Simulation summary

Co2PAs (010) surface in Pmn2_1, 5.2 Å thick layer by DFT-PBE -> DOS within ~0.2 eV of EF 0.994 states/eV per atom
SnGe4 in C2/m by DFT-PBE -> DOS within ~0.4 eV of EF 0.060 states/eV per atom
Pt2Mo-type VNi2 (001) surface, 11.4 Å thick layer by PW91 (remark: doubtful: it includes the strain energy of another functional's geometry) -> specific surface energy 2.6 J m⁻²
CsKY2Cd2N4 in I-42m by DFT-PBE -> calculated bandgap energy 0.3 eV
Ge2CO2 in I-4m2, sheet, 5 layers by PBE+D3(BJ) -> ionization energy 7.5 eV
CoCu2 (110) surface in I4/mmm, 3.5 Å thick layer by DFT-PBEsol -> specific surface energy 2.1 J m⁻²
HfZrTiN3 in P3m1, O on the N site (O_N) (next to 3 Hf and 3 Zr), 1-in-12 replacement by DFT-PBE -> unit-cell edge length a 3.170 Å, c-axis length 7.714 Å, doped-site bond distance d_avg, averaged over the 6 nearest neighbours 2.327 Å, relative change in volume per atom 0.109 %
SnSiC2 in P-4m2 by DFT (LDA) -> cell volume per atom 13 A^3/atom
GeSi2C2Sn (100) surface in I-4m2, 3.5 Å thick layer by WC -> ionization energy 4.0 eV
SrAl2Si2 (11-20) surface in P-3m1, 4.2 Å thick layer by DFT-PBE -> EA 3.4 eV
antifluorite dipotassium monosulfide (111) surface, 8.6 Å thick layer by DFT-PBE -> ionization energy 3.2 eV
Al2AsSb in P-4m2, neutral As vacancy defect (v_As), supercell size: 32 atoms by RPBE (remark: doubtful) -> net magnetic moment of the simulation cell (spin only) 0.259 Bohr magnetons, maximum local spin moment 0.008 Bohr magnetons
Fe3CoNi3 in Imm2 by MEAM (force field) (remark: without LO-TO splitting) -> top zone-centre optical mode 300 cm-1
Al2NP in R-3m by DFT-PBE -> unit-cell edge length a 3.176 Å, c-axis length 16.63 Å, ρ 3.392 g/cm3, average nearest-neighbour interatomic distance 2.239 Å, shortest interatomic distance 2.172 Å
ThB2C in R-3m by DFT (r2SCAN) -> unit-cell edge length a 6.700 Å, c-axis length 11.49 Å [lab value: a = 6.7 Å]
cubic zirconium(IV) carbide by DFT-PBE -> DOS within ~0.4 eV of EF 0.164 states/eV per atom, intraband plasma frequency ωp (isotropic average) 3.136 eV, ρ × λ (directional average) 31.85 10⁻¹⁶ Ω m²
Al2PAs in R3m by HSEsol -> calculated maximum bandgap in the neighbourhood of the Fermi energy 1.958 eV, calculated ε(lowest unoccupied) − ε(highest occupied) 1.958 eV
zinc metasilicate (100) surface in C2/m, 10.0 Å thick layer by revPBE -> EA 4.5 eV
VTaNbC3 (010) surface in Imm2, 8.7 Å thick layer by DFT (LDA) (remark: doubtful: it includes the strain energy of another functional's geometry) -> specific surface energy 1.9 J m⁻²
2H-tungsten(IV) sulfide, ultrathin sheet, 2 ML by GLLB-SC -> calculated bandgap energy 2.0 eV [lab value: WS2 (monolayer 1H, P63/mmc): optical gap = 2.1 eV (monolayer, 78 K, photoluminescence)]
GaAl3, film with its surfaces parallel to the (100) planes, film thickness ~13 Å, {211}-oriented with respect to the parent cubic axes, Ge in place of the outermost Ga by DFT-PBEsol (remark: doubtful: the k-mesh, or the interpolation on it, may be too coarse) -> DOS within ~0.2 eV of EF 0.372 states/eV per atom
potassium hexafluoroplatinate in P-3m1, O on the F site (O_F), 5.56% O doping by HSE06@PBE (remark: doubtful) -> calculated maximum bandgap in the neighbourhood of the Fermi energy 2.460 eV
NiAs-type MgTe in P63/mmc by PBE+D4 -> calculated bandgap energy 0.8 eV [lab value: MgTe (phase not stated): band gap = 3.6 eV]
MgSn3O4 in Pmm2, neutral Mg antisite on the Sn site (Mg_Sn) (site 2 of 2), supercell size: 32 atoms by HSE06@PBE -> calculated maximum bandgap in the neighbourhood of the Fermi energy 1.279 eV, calculated ε(lowest unoccupied) − ε(highest occupied) 1.279 eV
Co4Al3Fe in Im-3m by DFT-PBE -> ρ 6.684 g/cm3, average nearest-neighbour interatomic distance 2.468 Å, unit-cell edge length a 5.699 Å, average distance d_avg from Fe to the 8 nearest atoms 2.468 Å, average distance d_avg from Al to the 8 nearest atoms 2.468 Å
SnGe in F-43m by DFT-PBE (remark: doubtful) -> DOS within ~0.2 eV of EF 0.054 states/eV per atom
purple plague (AuAl2) in Fm-3m, (111) surface, 13.9 Å film by MS2 -> calculated bandgap energy 0.0 eV [lab value: bulk AuAl2 (Fm-3m): band gap = 0 eV (a metal, no gap)]
Sc3Zr3FeTe2 in Amm2 by MACE-MPA-0 (machine-learned potential) -> cell volume per atom 21 A^3/atom
WMo2VSO7 in Cm by PBE+D3(BJ) -> ρ 6.482 g/cm3, average nearest-neighbour interatomic distance 2.031 Å, unit-cell edge length a 21.49 Å, lattice parameter b 2.846 Å, c-axis length 4.907 Å, angle between the a and c axes of the conventional cell 103.0 °
CsCl-type LaHg, neutral Hg vacancy defect (v_Hg), supercell size: 32 atoms by PBE+D3(BJ) (remark: doubtful) -> DOS within ~0.4 eV of EF 1.196 states/eV per atom
GeSiCSn (11-20) surface in R3m, 5.6 Å thick layer by DFT-PBE -> workfunction 4.7 eV
Ti2MoReS8 in Pmm2 by PBE+D3(BJ) -> ρ 5.013 g/cm3, average nearest-neighbour interatomic distance 2.388 Å, unit-cell edge length a 3.176 Å, lattice parameter b 11.81 Å, c-axis length 5.600 Å, average distance d_avg from Ti to the 6 nearest atoms 2.412 Å